Compound	Space group	Case	Theory	Remark	Result	measured
PtMoS$_{4}$	-	two-dimensional (2D) nanosheet	BLYP	-	electron work function 4.99 eV	-
YScAuGa	P-42m	-	PBEsol	-	DOS near E$_{F}$ (about ±0.4 eV) 0.779 states/eV per atom; ΔE relative to the F$\bar{4}$3m configuration -4.347 meV/atom	-
cubic gallium mononitride	-	at 2 gigapascals	r2SCAN	-	computed direct gap E$_{g}$,dir 2.206 eV	GaN (zinc-blende, F-43m) at ambient pressure: band gap = 3.27 eV (approximate value)
CdZnGeO$_{4}$	Pmma, No. 51	-	PBE	-	formation enthalpy -1.34 eV per atom	-
CoNi3Si4	R3	-1.5% biaxial strain in the (0001) plane	PBE	-	strain perpendicular to the (0001) plane 1.452 %	-
TaTiV2O8	Cm	-3% biaxial strain in the (001) plane	PBE	-	highest spin magnetic moment among all atomic sites 1.540 μB	-
hexagonal close-packed elemental ruthenium	-	at 2 gigapascals	PBEsol	-	lattice parameter a 2.684 Å; c-axis length 4.243 Å; calculated density 12.68 g/cc; mean distance to the closest neighbouring atom 2.627 Å; minimum first-shell coordination distance d$_{min}$ of Ru 2.627 Å; largest Ru–ligand distance in the first coordination shell 2.684 Å	Ru (hcp (A3), P63/mmc) at ambient pressure: a = 2.705, c = 4.281 Å (293 K); Ru (hexagonal close packed, P63/mmc) at ambient pressure: density = 12.2 g/cm³
Ru3RhAl4	P4/mmm	P4/mmm order with 33% unlike pairs	vdW-DF-cx	doubtful: it includes the strain energy of another functional's geometry	ΔE relative to the Im$\bar{3}$m configuration -3.101 meV/atom	-
VS2	P-3m1	-	optB88-vdW	-	V/N 17.3 Å³/atom	-
CdZnSSe	R3m, No. 160	+1% biaxial (0001) strain at constant perpendicular cell length	Stillinger-Weber (force field)	without LO-TO splitting	highest phonon wavenumber at q = 0 (without LO–TO splitting) 416 cm^-1	-
face-centered cubic iridium	-	at 5 gigapascals	r2SCAN	-	V/N 14.1 Å³/atom	Ir (Fm-3m) at ambient pressure: volume = 14.15 Å³/atom (diffraction)
dialuminium titanium pentaoxide (Al$_{2}$TiO$_{5}$)	Cmc2$_{1}$, No. 36	uniaxially strained by +3% along [010]	rigid-ion Morse (force field)	-	V/N 10.3 Å³/atom	-
cadmium metavanadate (CdV$_{2}$O$_{6}$)	C2/m, No. 12	-	BLYP	-	formation enthalpy -2.33 eV per atom	-
InGaO3	R32	-	HSE06+D3(BJ)-ATM	-	computed direct gap E$_{g}$,dir 3.511 eV	InGaO3 (β-Ga2O3 type, C2/m): band gap = 3.3 eV (approximate)
HgPSe$_{3}$	C2/m, No. 12	-1% biaxial strain parallel to (001)	PBE+D3(BJ)	-	lattice parameter a 6.540 Å; b-axis lattice constant 11.24 Å; c-axis length 7.077 Å; calculated density 6.292 g/cc; mean distance to the closest neighbouring atom 2.319 Å; minimum first-shell coordination distance d$_{min}$ of Se 2.195 Å	unstrained HgPSe3 (monoclinic, C2/c): density = 6.05 g/cm³ (directly measured, not X-ray)
Nb$_{4}$VSe$_{8}$	P6$_{3}$/mmc, No. 194	at 8 gigapascals	HSE06	-	total magnetic moment per atom 0.15 Bohr magnetons per atom	-
Pd$_{2}$Ni$_{2}$AuIn$_{5}$	Pm, No. 6	+2% biaxial (001) strain at constant perpendicular cell length	PET-MAD-S 1.6 (machine-learned potential)	-	E$_{strain}$ 10.38 meV/atom; average in-plane stress (tensile positive) 4.264 GPa	-
B2 TiRu	Pm-3m	-	PET-OMat-S (machine-learned potential)	-	longitudinal sound speed in the polycrystalline material 6.442 km s⁻¹; v$_{t}$ (polycrystal) 3.581 km s⁻¹; elastic Debye temperature θ$_{D}$ 485.6 K	-
AgTiAl$_{2}$	P$\bar{6}$m2, No. 187	-	r2SCAN	-	DOS near E$_{F}$ (about ±0.2 eV) 0.445 states/eV per atom; mean Fermi velocity ⟨v$_{F}$⟩ 3.988 10⁵ m/s	-
WZ aluminium arsenide	-	uniaxially strained by -3.6% along [11$\bar{2}$0], zero transverse strain	HSE06@PBE	-	computed VBM–CBM gap 2.10 eV	unstrained AlAs (zincblende, F-43m): band gap = 2.15 eV (298 K)
Ag$_{6}$GaSb	Pmm2, No. 25	uniaxially strained by -1.5% along [100]	PBEsol	-	V/N 17.5 Å³/atom	-
Ga$_{5}$Al$_{3}$Se$_{8}$	P3m1, No. 156	-	PBE+D3(BJ)	-	V/N 24.5 Å³/atom	-
GeSiO$_{4}$	Pmn2$_{1}$, No. 31	-	rigid-ion Morse (force field)	-	V/N 8.9 Å³/atom	-
SiGe	P$\bar{3}$m1, No. 164	-	GFN1-xTB (tight binding)	-	elastic constant C$_{44}$ 29.64 GPa	-
perovskite-type rubidium niobate	Amm2, No. 38	uniaxially strained by +1.2% along [001]	PBEsol	-	V/N 13.6 Å³/atom	unstrained RbNbO3 (Amm2): volume = 13.63 Å³/atom (300 K, diffraction)
Ga$_{8}$Se$_{5}$S$_{3}$	P3m1, No. 156	-1.5% biaxial strain parallel to (0001)	PBE+D3(BJ)	-	computed VBM–CBM gap 1.21 eV	-
CdBeSSe	P3m1	-	MACE-MPA-0 (machine-learned potential)	-	elastic constant C$_{44}$ 24.54 GPa; Hill-averaged Poisson ratio 0.325; longitudinal sound speed in the polycrystalline material 4.431 km s⁻¹; v$_{t}$ (polycrystal) 2.255 km s⁻¹; elastic Debye temperature θ$_{D}$ 270.7 K	-
TaCrN$_{2}$	P4/mmm, No. 123	-	PBEsol	-	DOS near E$_{F}$ (about ±0.2 eV) 0.425 states/eV per atom; mean Fermi velocity ⟨v$_{F}$⟩ 6.459 10⁵ m/s; spin polarization P close to the Fermi level 3.66 %; highest spin magnetic moment among all atomic sites 2.263 μB	-
Sn2S3Se	-	sheet	PBE	doubtful	ionization energy 6.29 eV	-
MoSiC$_{2}$	P6$_{3}$mc, No. 186	+1% biaxial strain parallel to (0001)	MACE-MPA-0 (machine-learned potential)	without LO-TO splitting	highest phonon wavenumber at q = 0 (without LO–TO splitting) 642 cm^-1	-
YSc$_{2}$AlN$_{4}$	R$\bar{3}$m, No. 166	-	PBEsol	-	V/N 11.2 Å³/atom	-
Pb$_{6}$S$_{5}$Se	P$\bar{3}$m1, No. 164	-	RPBE	doubtful	directionally averaged hole effective mass (harmonic mean) 0.146 m₀	-